First-principles data

| Compound | Space group | System | experimental value | Method | Remark | Atomic volume [Å³/atom] |
|---|---|---|---|---|---|---|
| HfTiCN | P3m1, #156 | - | - | DFT (PBE) | - | 11.1 |
| V2CN | P4/mmm, #123 | biaxial ε_∥ = -1.6%, (110) plane | - | PET-OMat-S (machine-learned potential) | - | 8.7 |
| trigonal Te | P3121 | - | volume = 33.77 Å³/atom (diffraction) | r2SCAN+D3(BJ) | - | 34.2 |
| rhombohedral BiFeO3 | R3c | at 5 GPa | BiFeO3 (R3c) at ambient pressure: volume = 12.46 Å³/atom (298 K, diffraction) | DFT (r2SCAN) | - | 12.0 |
| CaCu5-type LaNi5 | P6/mmm, #191 | biaxial ε_∥ = -0.8%, (0001) plane | unstrained LaNi5 (P6/mmm): volume = 14.46 Å³/atom (diffraction) | PET-OMat-S (machine-learned potential) | - | 14.1 |
| Ti2NbW3Al10 | P4mm, #99 | biaxial ε_∥ = +1.5%, (110) plane | - | DFT (LDA) | - | 15.3 |
| ordered Hf0.5Zr0.5Ni3 | P-6m2, #187 | biaxial ε_∥ = -1.5%, (10-10) plane | - | DFT (PBEsol) | - | 12.3 |
| ordered GeTe0.25Se0.75 | R3m, #160 | - | - | DFT (LDA) | - | 22.7 |
| antifluorite K2ReBr6 | - | biaxial ε_∥ = +2.4%, (001) plane | unstrained K2ReBr6 (Fm-3m): volume = 31.65 Å³/atom (diffraction) | CHGNet 0.3.0 (machine-learned potential) | not the ground state | 33.5 |
| AlSb | F-43m, #216 | biaxial ε_∥ = +1.5%, (111) plane | unstrained AlSb (F-43m): volume = 28.86 Å³/atom (diffraction) | DFT (r2SCAN) | - | 30.0 |
| Pt2Al3 | P-3m1, #164 | - | - | PW91 | - | 16.5 |
| epsilon-FeSi | - | pressure: 8 GPa | - | DFT (LDA) | - | 10.2 |